Simulation summary

[HSEsol] Sn2ZrS4Te2 (P-3m1): theoretical energy band gap = 0.00 eV
[PBEsol] tetragonal Ti2WHf3 (P4/mmm, no. 123): theoretical energy band gap = 0.00 eV
[HSE06] tetragonal NaLi2MoO4 (P-42_1m, no. 113): theoretical energy band gap = 0.00 eV
[PBEsol+DMFT] orthorhombic Ta2NiPt (Pmm2, no. 25), pressure: 2 GPa: theoretical energy band gap = 0.00 eV
[GW (G₀W₀@r2SCAN)] Mg3BeZn2S6 (Cm): theoretical energy band gap = 4.82 eV
[r²SCAN] orthorhombic AgSn2Se3 (Immm, no. 71), (001) plane strained biaxially by +2%, remaining dimensions unchanged: theoretical energy band gap = 0.00 eV
[evGW@r2SCAN] rhombohedral Na3Ag3Bi2 (R-3m, no. 166): theoretical energy band gap = 0.43 eV
[HSE06] tetragonal AgAlSe2 (I4/mcm, no. 140), same cell size and shape as NaAlSe2 (remark: doubtful): theoretical energy band gap = 0.98 eV; vs experiment: unstrained AgAlSe2 (I-42d): band gap 2.55 eV